First-principles data

1. FePt (iron platinum) [Pm-3m, No. 221]: SCAN+rVV10 (remark: not the ground state) volume 13.7 Å³/atom; vs experiment: FePt (P4/mmm): volume = 13.70 Å³/atom (diffraction)
2. CuLaO3 [Pm-3m, No. 221]: TM volume 11.4 Å³/atom; vs experiment: CuLaO3 (P4/mmm): volume = 11.59 Å³/atom (diffraction)
3. NiLa2Sb [Pnma, No. 62], -1% uniaxial strain along [001]: HSEsol volume 26.6 Å³/atom
4. Mg2Si [Fm-3m]: optB88-vdW volume 21.2 Å³/atom; vs experiment: volume = 21.22 Å³/atom (diffraction)
5. L21-AlNi2Ti, -0.8% biaxial strain in the (001) plane: LAK volume 12.9 Å³/atom
6. GaB4As3PSb [P1, No. 1], at 12 GPa: HSE volume 14.3 Å³/atom
7. BiBr3 [P21/c]: r2SCAN+D3(BJ) volume 35.7 Å³/atom; vs experiment: BiBr3 (C2/m): volume = 36.37 Å³/atom (diffraction)
8. MnCo3 [P-6m2, No. 187]: DFT-LDA (remark: doubtful) volume 9.8 Å³/atom
9. P3Cl14Br [I4/m, No. 87], -2% uniaxial strain along [110]: r²SCAN volume 26.3 Å³/atom
10. SnTe3 [P4/nmm, No. 129]: MACE-MPA-0 (machine-learned potential) volume 32.6 Å³/atom
11. WAs4 [C2/c, No. 15]: GGA-PBEsol volume 19.5 Å³/atom
12. La2LiO3H [Immm, No. 71]: WC volume 12.2 Å³/atom
13. Ni2PtCoGe2 [P4mm, No. 99]: r²SCAN (remark: doubtful: a missing or small moment may come from starting with too little spin, or none) volume 12.8 Å³/atom
14. RaBi2O6 [P-31m]: GGA-PBEsol volume 18.0 Å³/atom
15. Pt2NiCo [Pmm2, No. 25]: EAM (force field) volume 12.7 Å³/atom
16. GeSe [Pmma]: r2SCAN+D3(BJ) volume 28.8 Å³/atom; vs experiment: GeSe (Pnma): volume = 22.91 Å³/atom (diffraction)